Simulation summary

Within DFT (PBEsol), InGa5N4As2 (Cm, no. 8) (under uniaxial strain of -3% in the [010] direction) is found to have a volume of 15.0 Å³ per atom.

Fe2NiSn (Ama2) was studied in PET-OMat-S (machine-learned potential), where its volume equals 13.7 Å³ per atom.

ordered Ga0.6Al0.4N (R3m, no. 160) was studied in BLYP+D3(BJ), where its mean electron effective mass equals 0.23 electron masses.

WMoSi2C4 (P3m1, no. 156) (-1% isotropic strain within the (0001) plane) was studied in DFT (PBEsol), where its volume equals 11.2 Å³ per atom.

Within DFT (PBEsol), HfNbCN (P4/mmm) (+0.5% biaxial strain in the (001) plane) is found to have a lattice constant a of 3.167 Å, a lattice constant c of 4.502 Å, a density of 10.94 g/cm³, a mean distance to the nearest neighbour of 2.240 Å, a shortest distance from N to its first shell of neighbours of 2.240 Å and a longest distance from N to its first shell of neighbours of 2.251 Å.

Within MACE-MPA-0 (machine-learned potential), Mg2Zn2S3Se (P3m1, no. 156) is found to have an elastic constant C44 of 20.51 GPa, a Poisson's ratio (Hill average) of 0.321, a longitudinal speed of sound in a polycrystal of 5.287 km/s, a transverse speed of sound in a polycrystal of 2.717 km/s and an elastic Debye temperature of 320.3 K.

Sr2ZrPbO6 (P4/mmm) was studied in SevenNet-l3i5 (machine-learned potential), where its lowest optical phonon at the zone centre (negative if imaginary) equals -172.9 cm⁻¹.

CsCNTe (Pnma, no. 62) was studied in MACE-MPA-0 (machine-learned potential) (remark: doubtful: it relaxed to a cell whose proportions differ from the given one's by over 8%; without LO-TO splitting), where its highest zone-center phonon frequency equals 2073 cm⁻¹.

A 2D sheet of PtSe2 (strained +4.8% along both in-plane axes) was studied in DFT (PBE), where its ionization potential equals 5.58 eV.

PbB2CGe (Ima2, no. 46) was studied in MACE-MPA-0 (machine-learned potential) (remark: without LO-TO splitting), where its highest zone-center phonon frequency equals 970 cm⁻¹.

Within mBJ, Sn4S2TeSe (Pm, no. 6) is found to have a calculated smallest direct gap of 1.042 eV.

WP (Fm-3m, no. 225) was studied in DFT (r2SCAN), where its volume equals 15.1 Å³ per atom. Experimentally, WP (Pnma) has a volume of 14.39 Å³/atom (diffraction).

AlBAs2 (Cm, no. 8) was studied in DFT (PBEsol), where its volume equals 18.8 Å³ per atom.

Within PET-OMat-S (machine-learned potential), CaTiMn4Si4 (C2/m) is found to have a volume of 14.7 Å³ per atom.

Ga2CS (P3m1, no. 156) (+3% isotropic strain within the (0001) plane) was studied in PET-OMAD-S (machine-learned potential), where its volume equals 16.6 Å³ per atom.

Within HSE06@PBE, InGaN2 (Pmc21) (+1.5% uniaxial strain along [010], other dimensions held) is found to have a calculated smallest direct gap of 1.479 eV. As measured, In0.5Ga0.5N (alloy, wurtzite, P63mc) has a band gap of 1.75 eV (film, 295 K, optical absorption).